Computed values

| Crystal | Symmetry | System | Functional | Remark | Result | expt. |
|---|---|---|---|---|---|---|
| FeAg | R-3m | - | LDA | - | DOS within ~0.2 eV of EF 0.995 states/eV per atom; Fermi velocity averaged over the Fermi surface 3.638 10⁵ m/s; spin polarization near the Fermi level -68.28 %; highest spin magnetic moment among all atomic sites 2.742 μ_B | - |
| AuCu2Bi3 | P-3m1 | on the lattice of AuCu2Sn3 | PBE | - | DOS within ~0.4 eV of EF 0.400 states/eV per atom | - |
| fcc cobalt metal | - | - | PBEsol | - | DOS within ~0.2 eV of EF 1.119 states/eV per atom; Fermi velocity averaged over the Fermi surface 3.872 10⁵ m/s; spin polarization near the Fermi level -73.21 %; Hill shear modulus 118.9 GPa; Hill-averaged Young's modulus 306.0 GPa; elastic tensor component C11 335.9 GPa | Young's modulus 199.7 GPa (β (fcc), 298 K), C11 225 GPa (298 K); Co (P63/mmc): shear modulus 75 GPa |
| MgZnSSe | P3m1 | at 3 GPa | r2SCAN | - | volumetric strain -4.307 % | - |
| wurtzite HgTe | P63mc | started as wurtzite | MACE-MPA-0 (machine-learned potential) | - | formation energy -0.19 eV per atom | HgTe (F-43m): formation enthalpy -33.9 kJ/mol (298 K) |
| Hf2ZrTiO8 | I-4 | - | r²SCAN+D3(BJ) | - | electron effective mass m* 2.97 mₑ | - |
| KHV2O6 | R3 | - | PET-MAD-S 1.6+D3(BJ) (machine-learned potential) | - | frequency of the lowest Γ-point optical mode (negative values denote imaginary frequencies) -1479 1/cm | - |
| lithium metatantalate | P21/c | - | r2SCAN | - | average volume per atom 12.0 Å^3/atom | LiTaO3 (R3c): volume 10.57 Å³/atom (293 K, diffraction) |
| ordered Si0.5Ge0.5 | P3m1 | - | PBE | - | calculated minimum direct band gap 0.390 eV | - |
| vanadium(IV) selenide | - | 2D sheet, -1% biaxial strain in its plane | PBEsol | - | workfunction 5.51 eV | - |
| BiVC2 | R3m | - | PBE+D3(BJ) | without LO-TO splitting | highest optical phonon frequency at Γ 712 1/cm | - |
| TlTaS3 | Pnma | +1.5% uniaxial strain along [100] | PET-OMat-S (machine-learned potential) | - | average volume per atom 24.8 Å^3/atom | unstrained TlTaS3 (Pnma): volume 22.97 Å³/atom (diffraction) |
| nickel diarsenide | Pa-3 | on the lattice of PtAs2 | MACE-MPA-0 (machine-learned potential) | - | frequency of the lowest Γ-point optical mode (negative values denote imaginary frequencies) 79.48 1/cm | - |
| Ga2InN3 | R3 | - | PBEsol | - | average volume per atom 12.7 Å^3/atom | - |
| Co3Cu | I4/mmm | +1.6% biaxial strain in the (110) plane | MEAM (force field) | - | elastic strain energy 5.774 meV per atom; mean biaxial stress (tension positive) 4.965 GPa | - |
| HfZr2TiSe8 | P-42m | - | r2SCAN | doubtful: it includes the strain energy of another functional's geometry | formation energy -1.19 eV per atom | - |
| Sb2Te2S | R3m | - | RPBE+D3 | - | formation energy -0.17 eV per atom | - |
| Fe2PtPd | P4/mmm | - | PBE | - | net magnetic moment μ 1.61 μB per atom | - |
| Ru11Rh | Amm2 | - | GFN1-xTB (tight binding) | - | bulk modulus K 212 GPa | - |
| Co3Ni2Cu3Al8 | Pmm2 | - | LDA | doubtful: the smearing may have much effect on the result | net magnetic moment μ 0.00 μB per atom | - |
| CdHgSSe | P3m1 | - | PBE+D3(BJ) | - | frequency of the lowest Γ-point optical mode (negative values denote imaginary frequencies) 22.90 1/cm | - |
| InGa2P3 | Cm | - | PBEsol | - | a 14.61 Å; lattice parameter b 3.931 Å; c 9.447 Å; calculated density 4.416 g/cm^3; avg. NN distance rNN 2.382 Å; lattice angle β of the conventional cell 105.8 deg | - |
| YSc2N3 | Cmcm | -1.5% uniaxial strain along [010] | PET-OMat-S (machine-learned potential) | - | elastic strain energy 1.053 meV per atom; uniaxial stress (tension positive) -1.401 GPa | - |
| ZrSn3S8 | R-3m | - | PET-OMAD-S+D3(BJ) (machine-learned potential) | without LO-TO splitting | highest optical phonon frequency at Γ 333 1/cm | - |
| lanthanum lutetium oxide | Pnma | -3% uniaxial strain along [010] | PBE | - | elastic strain energy 7.241 meV per atom; uniaxial stress (tension positive) -5.250 GPa | - |
| lithium indium ditelluride | R3m | - | PET-OMat-S (machine-learned potential) | without LO-TO splitting | highest optical phonon frequency at Γ 339 1/cm | - |
| K2ReCl3Br3 | R3m | - | r2SCAN | - | reciprocal of the direction-averaged inverse hole effective mass 2.006 mₑ; highest spin magnetic moment among all atomic sites 2.513 μ_B | - |
| LaYO3 | P3m1 | +1.2% biaxial strain in the (0001) plane | PW91 | - | calculated minimum direct band gap 4.365 eV | - |
| HfSnSe2Te2 | Pm | +2.4% biaxial strain in the (100) plane, other dimensions held | rev-vdW-DF2 | doubtful | DOS within ~0.2 eV of EF 0.351 states/eV per atom | - |
| MgLa2GeO6 | P4/mmm | - | MACE-MPA-0 (machine-learned potential) | - | Hill shear modulus 94.70 GPa; Hill-averaged Young's modulus 238.9 GPa; elastic tensor component C11 298.1 GPa; elastic tensor component C12 90.29 GPa; elastic tensor component C13 103.4 GPa; elastic tensor component C33 314.0 GPa | - |
| GaSbP6 | R3m | +2% biaxial strain in the (0001) plane, other dimensions held | PBEsol | - | DOS within ~0.2 eV of EF 0.196 states/eV per atom; elastic strain energy 7.737 meV per atom; mean biaxial stress (tension positive) 3.241 GPa | - |
| Cd2PCl | - | 2D sheet, +2.4% uniaxial strain in its plane, at right angles to a shortest lattice vector, other dimensions held | MS2 | doubtful | CBM depth below vacuum 4.42 eV | - |